{"formula": "intermetallic MnPt4Ni3", "sg": "P4mm", "xc": "PET-OMat-S (machine-learned potential)", "average volume per atom [Å3/atom]": 14}
{"formula": "ordered Hf0.5Zr0.5Cl3", "sg": "P312", "case": "at 6 GPa", "xc": "PBE+D3(BJ)", "average volume per atom [Å3/atom]": 21}
{"formula": "ordered Mg0.25Cd0.5Zn0.25Te", "sg": "Cm", "case": "+1% biaxial strain in the (001) plane", "xc": "DFT-PBE", "average volume per atom [Å3/atom]": 34}
{"formula": "tin magnesium oxide (SnMgO2)", "sg": "P21/m", "case": "-0.5% biaxial strain in the (001) plane", "xc": "PET-OMAD-S (machine-learned potential)", "average volume per atom [Å3/atom]": 16}
{"formula": "intermetallic FeAg12Cd3", "sg": "Pmm2", "xc": "DFT-PBE", "average volume per atom [Å3/atom]": 18}
{"formula": "sodium lithium niobium oxide (Na2LiNbO4)", "sg": "P-6m2", "xc": "DFT-PBE", "average volume per atom [Å3/atom]": 13}
{"formula": "ordered Ga0.75Al0.25As0.25Sb0.75", "sg": "R3m", "xc": "PET-MAD-S 1.6+D3(BJ) (machine-learned potential)", "average volume per atom [Å3/atom]": 27}
{"formula": "InGaZnO4", "sg": "R3m", "case": "+2% biaxial strain in the (0001) plane", "xc": "DFT-PBEsol", "average volume per atom [Å3/atom]": 12}
{"formula": "ordered In0.75Ga0.25Te", "sg": "I-42m", "xc": "DFT-PBEsol", "average volume per atom [Å3/atom]": 30}
{"formula": "ordered Ca0.5Ba0.5Hf0.5Zr0.5O3", "sg": "Pm", "case": "+1% uniaxial strain along [100]", "xc": "DFT-PBEsol", "average volume per atom [Å3/atom]": 14}
{"formula": "LN-type SnZnO3", "xc": "MACE-MPA-0 (machine-learned potential)", "average volume per atom [Å3/atom]": 12}
{"formula": "intermetallic TiTa3Co8", "sg": "P3m1", "xc": "EAM (force field)", "average volume per atom [Å3/atom]": 13}
{"formula": "ordered Mg0.5Cd0.5S", "sg": "R3m", "xc": "RPBE", "average volume per atom [Å3/atom]": 26}
{"formula": "hafnium tungsten cobalt silicide (HfWCoSi2)", "sg": "I-4m2", "xc": "DFT-PBEsol", "average volume per atom [Å3/atom]": 15}
{"formula": "PCl3", "sg": "P63", "xc": "rev-vdW-DF2", "average volume per atom [Å3/atom]": 29}
{"formula": "lanthanum lutetium aluminum oxide (La2LuAl3O9)", "sg": "Cmmm", "case": "at 5 GPa", "xc": "PET-MAD-S 1.6 (machine-learned potential)", "average volume per atom [Å3/atom]": 10}
{"formula": "nickel germanide (Ni5Ge3)", "sg": "C2/c", "case": "+2% uniaxial strain along [001]", "xc": "PET-OMAD-S (machine-learned potential)", "average volume per atom [Å3/atom]": 12}
{"formula": "CsLaMoO5", "sg": "P4/nmm", "xc": "DFT-PBE", "average volume per atom [Å3/atom]": 19}
{"formula": "Ba2CaMoO6", "sg": "Fm-3m", "case": "-3% biaxial strain in the (001) plane", "measured": "unstrained Ba2CaMoO6 (Fm-3m): volume 14.71 Å³/atom (diffraction)", "xc": "DFT-PBE", "average volume per atom [Å3/atom]": 14}
{"formula": "AlBP2", "sg": "P-6m2", "xc": "PET-MAD-S 1.6+D3(BJ) (machine-learned potential)", "average volume per atom [Å3/atom]": 21}
{"formula": "iron cobalt niobium oxide (Fe3Co2NbO8)", "sg": "C2", "xc": "PBE+U", "average volume per atom [Å3/atom]": 12}
{"formula": "ordered In0.25Al0.75Sb", "sg": "Pmm2", "case": "-2.25% biaxial strain in the (100) plane", "xc": "PBE+D3(BJ)", "average volume per atom [Å3/atom]": 30}
{"formula": "Na2Li3F5", "sg": "I4/mmm", "case": "-3% biaxial strain in the (001) plane", "xc": "DFT-PBEsol", "average volume per atom [Å3/atom]": 10}
{"formula": "Cr2SbO5", "sg": "I41/amd", "xc": "PBE+U", "average volume per atom [Å3/atom]": 14}
{"formula": "Ru2AsO", "sg": "Pmm2", "xc": "DFT (LDA)", "average volume per atom [Å3/atom]": 12}
{"formula": "ordered ZnTe0.75Se0.25", "sg": "P-43m", "xc": "DFT-r2SCAN", "average volume per atom [Å3/atom]": 27}
{"formula": "ruthenium cobalt nickel silicide (RuCoNi2Si8)", "sg": "R-3m", "case": "+3.6% biaxial strain in the (11-20) plane", "xc": "DFT-PBE", "average volume per atom [Å3/atom]": 14}
{"formula": "spinel In2CdO4", "sg": "Fd-3m", "case": "-1% biaxial strain in the (110) plane", "measured": "unstrained In2CdO4 (Fd-3m): volume 13.75 Å³/atom (diffraction)", "xc": "RPBE", "average volume per atom [Å3/atom]": 15}
{"formula": "NiPt3Ge2Si2", "sg": "Pm", "xc": "vdW-DF-cx", "average volume per atom [Å3/atom]": 15}
{"formula": "ordered GaSe0.5S0.5", "sg": "P-6m2", "case": "-3.6% biaxial strain in the (0001) plane", "xc": "DFT (LDA)", "average volume per atom [Å3/atom]": 21}
{"formula": "ordered Ga0.4Al0.6Sb", "sg": "I-4m2", "case": "at 6 GPa", "xc": "TPSS", "average volume per atom [Å3/atom]": 27}
{"formula": "ZrSnS3Te", "sg": "P3m1", "case": "-1.5% biaxial strain in the (0001) plane", "xc": "DFT (LDA)", "average volume per atom [Å3/atom]": 23}